First-principles data

According to PBE, CsPbClI2 in Pmmm, No. 47 has a calculated minimum vertical band gap of 2.446 eV.
When Li3VO4 (Pmn21) is measured, a = 6.326, b = 5.446, c = 4.947 Å (diffraction, on the paper's own axes). According to PBE, Li3VO4 in Pmn21 (-0.8% uniaxial strain along [010]) has a cell length a of 6.365 angstrom, a cell length b of 5.429 angstrom, a c of 5.013 angstrom, a crystal density of 2.603 g/cm^3, a mean nearest-neighbour (NN) spacing of 1.820 angstrom and a distance from vanadium to the closest atom in its first coordination shell of 1.726 angstrom.
At the PBE level, ordered CuGa0.5Al0.5S2 in I-4, No. 82 (+1.5% biaxial strain in the (001) plane) shows an atomic volume of 19.4 A^3/atom.
At the PBE level, YZnIn in Imma, No. 74 (-1.5% uniaxial strain along [010]) shows a distance from indium to the furthest atom in its first coordination sphere of 3.385 angstrom and a mean strain normal to the load axis of 0.341 %.